DFT results

Calculations on hexagonal close-packed Ar with HSE06+D3 yield a calculated smallest valence-to-conduction band gap at the same k-point of 10.19 eV. Experiment gives Ar (Fm-3m) a band gap of 14.2 eV (exciton series limit in absorption and reflection).
Calculations on NiAg₈In₅ in Amm2 with PBEsol+DMFT yield a maximum dynamically screened moment of a d shell in the paramagnetic state of 0.187 Bohr magnetons, a maximum instantaneous local moment of a d shell of 0.986 Bohr magnetons and a quasiparticle mass enhancement of 1.231.
With r2SCAN meta-GGA, we obtain for CoNiV₂Sb₄ in P-3m1 a volume per atom of 18.2 Å^3/atom.
Calculations on LuInSc₂Tl₄Se₈ in C2/m (under 2 GPa pressure) with EV93 yield a reflectivity at 589 nm of 32.96 %, a refractive index at a wavelength of 589 nm of 3.676, an imaginary refractive index (589 nm) of 0.262, a refractive index at a wavelength of 193 nm of 1.165 and an imaginary refractive index (193 nm) of 2.027.
Calculations on Sn3Ge2SiN8 in R3m (-0.5% uniaxial strain along [1-100]) with DFT (PBEsol) yield an electron band mass of 0.21 mₑ.
With r2SCAN meta-GGA, we obtain for Mn4NiAl5 in P4/mmm (+1% biaxial strain in the (100) plane) a c of 17.64 Å, a density ρ of 5.165 g/cm^3, an average nearest-neighbour interatomic distance of 2.604 Å, a shortest Al–neighbor distance in the first coordination shell of 2.486 Å, a d_max from Al to its first coordination shell of 2.764 Å and a lattice strain perpendicular to the (100) planes of -0.400 %.
Calculations on NbRhCo4 in F-43m (spins up-up-down-down) with r2SCAN meta-GGA (remark: doubtful) yield a total energy relative to the calculation initialised with parallel magnetic moments of 274.8 meV per Co atom.
With r2SCAN meta-GGA, we obtain for A15 Nb3Si in Pm-3n (+2.4% biaxial strain in the (111) plane) a volume per atom of 16.9 Å^3/atom. Measurements on unstrained Nb3Si (Pm-3m) find a volume of 18.79 Å³/atom (diffraction).
Calculations on Mo₂CoPtAl₈ in R3 (biaxially strained by -3% in the (10-10) plane) with r2SCAN meta-GGA (remark: doubtful) yield an energy difference ΔE with respect to the unstrained lattice of 25.94 meV per atom.
With BEEF-vdW, we obtain for α-cristobalite SiO₂ in P4₁2₁2 (remark: without LO-TO splitting) a highest phonon wavenumber at q = 0 (without LO–TO splitting) of 1152 cm^-1. Measurements on it find a highest zone-centre phonon of 1196 cm⁻¹ (powder, infrared spectroscopy).
With r2SCAN meta-GGA, we obtain for Ta₆MoCo₅ in Immm (remark: not the ground state) a density ρ of 13.71 g/cm^3, an average nearest-neighbour interatomic distance of 2.665 Å, a cell parameter a of 4.389 Å, a lattice parameter b of 6.198 Å, a c of 13.15 Å and a mean bond length between the Ta site and its 14 nearest neighbours of 2.863 Å.
With PBEsol+SOC, we obtain for MnGe in P6/mmm a density of states within about 0.2 eV of the Fermi energy of 0.621 states/eV per atom, a max. atomic spin moment ms of 2.057 Bohr magnetons and a maximum absolute m_orb over all atomic sites of 0.026 Bohr magnetons. Experimentally, MnGe (B20 cubic, P213) has an ordered moment of 1.83 μB (for Mn, 10 K, neutron powder diffraction).
With PET-OMAD-S (machine-learned potential), we obtain for β-MgMoO₄ (biaxially strained by -2.25% in the (001) plane) an energy difference ΔE with respect to the unstrained lattice of 7.261 meV per atom and a mean in-plane stress σ∥ (positive = tensile) of -3.796 GPa.
Calculations on CaSr₃Pd in I4mm with r2SCAN+SOC yield a heat of formation of -0.29 eV per atom.
With DFT (PBEsol), we obtain for Cr₄Zn₂CS in P-3m1 (remark: not the ground state) a heat of formation of -0.01 eV per atom.
Calculations on SrCaFePbO₆ in F-43m with DFT (PBEsol) yield a volume per atom of 12.8 Å^3/atom.
Calculations on Ca₃HfMn₂O₉ in P-3m1 with SCAN0 yield a calculated smallest valence-to-conduction band gap at the same k-point of 4.688 eV and a max. atomic spin moment ms of 2.831 Bohr magnetons.
With HSE06 hybrid DFT, we obtain for Cs₂GaInI₆ in P4/mmm (at the lattice parameters of Cs₂LuInI₆) a density of states within about 0.2 eV of the Fermi energy of 0.190 states/eV per atom.
With DFT-LDA, we obtain for AlB2-type CrB2 in P6/mmm (+3% biaxial strain in the (0001) plane) a density of states within about 0.2 eV of the Fermi energy of 0.792 states/eV per atom, a mean carrier speed at the Fermi energy of 2.930 10⁵ m/s, a max. atomic spin moment ms of 0.000 Bohr magnetons, an energy difference ΔE with respect to the unstrained lattice of 23.50 meV per atom and a mean in-plane stress σ∥ (positive = tensile) of 18.12 GPa. In experiments on unstrained CrB2 (hexagonal C32 (AlB2-type), P6/mmm), the ordered moment is 0.5 μB (single crystal, for Cr, neutron scattering).
With r2SCAN meta-GGA, we obtain for Co₄RhNiAl₆ in Imm2 (+1% strain along [001], no Poisson relaxation) a density of states within about 0.4 eV of the Fermi energy of 0.349 states/eV per atom, a near-EF spin polarization of 36.77 % and a max. atomic spin moment ms of 0.717 Bohr magnetons.
With r2SCAN meta-GGA, we obtain for Pd₂Co₃In₃ in P-62m a density of states within about 0.2 eV of the Fermi energy of 0.474 states/eV per atom, a near-EF spin polarization of -31.67 % and a max. atomic spin moment ms of 1.736 Bohr magnetons.
With r2SCAN meta-GGA, we obtain for NaZnCdInS₄ in P1 (ordering with P1 symmetry, 60% of pairs unlike) a ΔE vs. Cm order of 12.17 meV per atom.
With r2SCAN+D3(BJ), we obtain for As₂SeSBr₂ in Pm an electron band mass of 0.43 mₑ.
Calculations on Mg5Zn in Amm2 with DFT (PBEsol) yield a density of states within about 0.2 eV of the Fermi energy of 0.346 states/eV per atom.
Calculations on Nb₃TaC₃ in R3m with MS-PBEl yield a density of states within about 0.2 eV of the Fermi energy of 0.378 states/eV per atom.
Calculations on In₂GaN₃ in P-4m2 with r2SCAN meta-GGA yield a heat of formation of -0.23 eV per atom.
With DFT (PBEsol), we obtain for Rh₃Co₁₃ in Cmm2 (biaxially strained by +1% in the (010) plane) a density of states within about 0.4 eV of the Fermi energy of 1.146 states/eV per atom, a near-EF spin polarization of -25.37 %, a max. atomic spin moment ms of 1.676 Bohr magnetons and a mean in-plane stress σ∥ (positive = tensile) of 4.685 GPa.
With mTASK, we obtain for LuRh2Ni in P4/mmm (on the lattice of LuPt2Ni) a total magnetic moment per atom of 0.35 μB/atom.
Calculations on Ru₂CuAl₆ in C2/m (-1.2% uniaxial deformation along [100]) with r2SCAN meta-GGA yield a volume per atom of 13.7 Å^3/atom.
With HSE06+D3(BJ), we obtain for GeH₃BrClF in Pnma a calculated smallest valence-to-conduction band gap at the same k-point of 4.043 eV and a mh* (harmonic average over directions) of 2.696 mₑ.
Calculations on TaNb₄Ru₅ in P2/m with r2SCAN meta-GGA yield a heat of formation of -0.33 eV per atom.
With SevenNet-l3i5 (machine-learned potential), we obtain for Pd₂NiIn₄ in R-3m a bulk modulus B of 83 GPa.